Calculated properties

According to HSE12s, K2H4CoTe2O10 (P-1) has a net magnetic moment μ of 0.05 Bohr magnetons per atom.
According to LDA, Bi2PbO5 (Cmc21) (on the lattice of Bi2GeO5) has a calculated band gap of 0.36 eV.
At the LDA level, CsHBr2 (I4/mcm) (+2.25% shear strain between [110] and [001]) shows an average electron effective mass of 0.35 mₑ.
At the HSE06 level, K2AlGaSe4 (P1) shows an E − E(C2 order, 100% unlike pairs) of -0.490 meV atom⁻¹.
According to SevenNet-0 (machine-learned potential), Ru9Co (P-6m2) has a lowest zone-centre optic mode frequency (negative when imaginary) of -39.63 1/cm.
At the BEEF-vdW level, Ca4Se3 (R-3m) (remark: doubtful: it includes the strain energy of another functional's geometry) shows an E_f of -1.72 eV per atom.
According to PBEsol, InAl2B2Sb4As (Imm2) (remark: doubtful: the gap is so narrow that the bands may be inverted) has an orientationally averaged effective hole mass (harmonic average) of 0.152 mₑ.
According to r2SCAN, Hf2CoIr2NiAl2 (P-4m2) has a bulk modulus B of 199 GPa.
According to PBEsol, Ag3CuRu2 (Amm2) (+0.75% isotropic strain within the (001) plane) has a V/N of 14.9 Å³/atom.
According to MACE-MPA-0 (machine-learned potential), Pb3Nb2O8 (R-3m) has a lowest zone-centre optic mode frequency (negative when imaginary) of -57.17 1/cm.
According to PBEsol, ZrMnIr (Imma) (+1.5% isotropic strain within the (001) plane) has a V/N of 15.7 Å³/atom.
At the SevenNet-0 (machine-learned potential) level, β-TaNO (P21/c) (at 10 gigapascals) shows a V/N of 10.5 Å³/atom. Experiment gives TaNO (P21/c) at ambient pressure a volume of 10.66 Å³/atom (diffraction).